calcite-type VBO3: calculated and measured properties

Lattice constant a
- calculated, optB86b-vdW: 4.622 Å
- calculated, PBE0: 4.61 Å
- calculated, HSEsol: 4.58 Å
- calculated, LAK: 4.65 Å
- calculated, revPBE: 4.662 Å
- calculated, DFT (PBEsol): 4.598 Å
- calculated, hybrid DFT (HSE06): 4.609 Å
- calculated, r2SCANh: 4.612 Å
- calculated, DFT-LDA: 4.558 Å
- calculated, DFT (r2SCAN): 4.626 Å
- calculated, revTPSS: 4.638 Å
- calculated, vdW-DF3-opt2: 4.618 Å
- calculated, BEEF-vdW: 4.657 Å
- calculated, DFT (PBE): 4.637 Å
- lab: 4.573 Å (diffraction)

Curie temperature
- calculated, r2SCAN+U fit to orders, Monte Carlo: 57 K
- calculated, HSE06 fit to orders, Monte Carlo, by the fit to orders in HSE06: 27 K
- calculated, r2SCAN+U: 57 K
- lab: 32.5 K (calcite type)
- lab: 32 K (roughly)

Volume
- calculated, revPBE+D3: 8.95 Å³/atom
- calculated, revTPSS: 8.99 Å³/atom
- calculated, BLYP: 9.38 Å³/atom
- calculated, DFT (PBE): 9.101 Å³/atom
- calculated, optB88-vdW: 9.01 Å³/atom
- calculated, PBE+U: 9.27 Å³/atom
- calculated, SevenNet-0 (machine-learned potential): 9.409 Å³/atom
- calculated, DFT (r2SCAN): 8.95 Å³/atom
- calculated, PBE0: 8.94 Å³/atom
- calculated, revPBE: 9.3 Å³/atom
- calculated, DFT-LDA: 8.5 Å³/atom
- calculated, AM05: 8.781 Å³/atom
- calculated, hybrid DFT (HSE06): 8.94 Å³/atom
- calculated, SCAN: 8.92 Å³/atom
- lab: 8.64 Å³/atom (diffraction)